[PBE] InGaN2 in R-3m, No. 166: unit-cell parameter a = 3.175 Å, c lattice constant = 15.63 Å
[r2SCAN+D3(BJ)] Pt4Se5Te3 in P3m1, No. 156: unit-cell parameter a = 3.858 Å, c lattice constant = 20.66 Å
[PBE] TaC in I4/mmm, No. 139, under -1.6% of biaxial strain in the (001) plane: unit-cell parameter a = 3.116 Å, c lattice constant = 4.509 Å
[PBE] InAl2Sb3 in P3m1, No. 156: unit-cell parameter a = 4.498 Å, c lattice constant = 11.03 Å
[PBE+D3(BJ)] WMoS3Se in P3m1, Fe substituting for Mo, 1 in 4: unit-cell parameter a = 3.177 Å, c lattice constant = 12.23 Å, doped-site bond distance d_avg, averaged over the 6 nearest neighbours = 2.380 Å, relative variation of the volume per atom = -0.529 %
[PBE] RuPdGe2 in P21: unit-cell parameter a = 4.885 Å, lattice constant b = 4.941 Å, c lattice constant = 5.001 Å, ρ = 9.709 g/cc, mean nearest-neighbour distance = 2.507 Å, lattice angle β of the conventional cell = 91.53 deg
[PBE] MoS2, W_Mo in a sheet, 1 in 12: unit-cell parameter a = 3.183 Å, thickness excluding van der Waals radii = 3.130 Å, doped-site bond distance d_avg, averaged over the 6 nearest neighbours = 2.413 Å, relative variation of the area per atom = 0.019 %
[PBEsol] cubic SrTiO3 in Pm-3m, No. 221, Fe_Ti, 1 in 8: unit-cell parameter a = 3.884 Å, doped-site bond distance d_avg, averaged over the 6 nearest neighbours = 1.920 Å, relative variation of the volume per atom = -0.908 %
[PBEsol] Sr2ZrTiO6 in I4/m, No. 87, Nb_Zr, 1 in 4: unit-cell parameter a = 5.594 Å, c lattice constant = 8.045 Å, doped-site bond distance d_avg, averaged over the 6 nearest neighbours = 1.998 Å, relative variation of the volume per atom = -0.698 %
[PBEsol] Si4CGe3 in Amm2, P substituting for Ge (site 2 of 2), 1 in 12: unit-cell parameter a = 3.707 Å, lattice constant b = 7.466 Å, c lattice constant = 10.43 Å, doped-site bond distance d_avg, averaged over the 4 nearest neighbours = 2.287 Å, relative variation of the volume per atom = -1.267 %
[rev-vdW-DF2] PbSnBr4 in C2/m, No. 12: unit-cell parameter a = 12.87 Å, lattice constant b = 4.377 Å, c lattice constant = 7.580 Å, ρ = 5.119 g/cc, mean nearest-neighbour distance = 3.022 Å, lattice angle β of the conventional cell = 101.3 deg
[r²SCAN] CuPt-ordered InGaAs2 in R3m, No. 160, Mg_In, 1 in 7: unit-cell parameter a = 4.136 Å, c lattice constant = 20.58 Å, doped-site bond distance d_avg, averaged over the 4 nearest neighbours = 2.555 Å, relative variation of the volume per atom = -0.797 %
[PBEsol] Mg2AlIn in P2/m: unit-cell parameter a = 5.153 Å, lattice constant b = 3.159 Å, c lattice constant = 5.546 Å
[PBEsol] In2ScGaO6 in R3, Sn substituting for In (site 2 of 2), 1 in 8: unit-cell parameter a = 5.343 Å, c lattice constant = 14.14 Å, doped-site bond distance d_avg, averaged over the 6 nearest neighbours = 2.156 Å, relative variation of the volume per atom = 0.663 %
[PBEsol] FePtPdNi in Pmmm, No. 47: unit-cell parameter a = 3.623 Å, lattice constant b = 3.785 Å, c lattice constant = 3.805 Å
[PBEsol] Zn3InAlO6 in R3m: unit-cell parameter a = 3.253 Å, c lattice constant = 41.37 Å
[r²SCAN] K2Na2OCl2 in I4/mmm, No. 139: unit-cell parameter a = 5.170 Å, c lattice constant = 13.76 Å, ρ = 1.906 g/cc, mean nearest-neighbour distance = 2.428 Å, average nearest-neighbor distance for chlorine atoms = 2.634 Å
[PBE+D3(BJ)] 2H-WSSe in P63mc: unit-cell parameter a = 3.216 Å, c lattice constant = 12.44 Å, ρ = 8.794 g/cc, mean nearest-neighbour distance = 2.452 Å, mean interlayer distance = 6.218 Å
[PBEsol] Li2PdAl in F-43m: unit-cell parameter a = 6.035 Å; vs experiment: a = 6.033 Å (diffraction)
[PBEsol] GaP in P3m1, No. 156: unit-cell parameter a = 3.833 Å, c lattice constant = 6.312 Å
[PBE] HfZrCN in R3m, No. 160, Nb_Zr, 1 in 7: unit-cell parameter a = 3.260 Å, c lattice constant = 16.01 Å, doped-site bond distance d_avg, averaged over the 6 nearest neighbours = 2.301 Å, relative variation of the volume per atom = -0.933 %
[PBEsol] NiCu2Zn in P4/mmm, No. 123, under -1.6% of biaxial strain in the (001) plane: unit-cell parameter a = 3.484 Å, c lattice constant = 3.720 Å; vs experiment: unstrained NiCu2Zn (P4/mmm): a = 3.635, c = 3.635 Å (diffraction)
[PBE] WMoSi4 in P4/mmm, No. 123: unit-cell parameter a = 3.224 Å, c lattice constant = 7.869 Å
[LDA] tetragonal perovskite KNbO3, under +2.25% of biaxial strain in the (001) plane: unit-cell parameter a = 4.036 Å, c lattice constant = 3.935 Å; vs experiment: unstrained KNbO3 (tetragonal, P4mm): a = 3.997, c = 4.064 Å (phase above 224 C)
[PBE] Co3PtGeSi3 in R3, Ga substituting for Co, 16.7% Ga: unit-cell parameter a = 6.475 Å, c lattice constant = 8.612 Å, doped-site bond distance d_avg, averaged over the 13 nearest neighbours = 2.748 Å, relative variation of the volume per atom = 6.661 %
[PBE+D3(BJ)] CdSnS3 in R3m, No. 160: unit-cell parameter a = 3.849 Å, c lattice constant = 25.32 Å, ρ = 5.020 g/cc, mean nearest-neighbour distance = 2.571 Å, mean interlayer distance = 8.438 Å
[PBEsol] Te, (100) surface slab, about 11 Å thick: unit-cell parameter a = 3.143 Å, lattice constant b = 4.460 Å, mean nearest-neighbour distance = 3.058 Å, thickness excluding van der Waals radii = 8.551 Å
[PBE] RhPtO4 in Cmmm, No. 65: unit-cell parameter a = 6.425 Å, lattice constant b = 6.481 Å, c lattice constant = 3.161 Å, ρ = 9.134 g/cc, mean nearest-neighbour distance = 1.989 Å, Rh–neighbour distance averaged over the 6 closest atoms = 1.998 Å
[PBEsol] Fe3Sn in P63/mmc, No. 194: unit-cell parameter a = 5.352 Å, c lattice constant = 4.253 Å, ρ = 9.010 g/cc, mean nearest-neighbour distance = 2.499 Å, closest atom–atom distance = 2.439 Å; vs experiment: a = 5.44, c = 4.36 Å (D0_19, oxygen-stabilised phase)
[PBE] GaS, two-dimensional structure: unit-cell parameter a = 3.625 Å, mean nearest-neighbour distance = 2.358 Å, thickness excluding van der Waals radii = 4.644 Å, Ga–neighbour distance averaged over the 4 closest atoms = 2.386 Å
[PBEsol] SrTiGeO5 in P21/c, No. 14: unit-cell parameter a = 6.789 Å, lattice constant b = 9.048 Å, c lattice constant = 7.223 Å; vs experiment: a = 6.785 Å (298 K, powder X-ray diffraction, on the paper's own axes)
[PBEsol] Mg2Mn3AlSe8 in R-3m: unit-cell parameter a = 7.563 Å, c lattice constant = 18.55 Å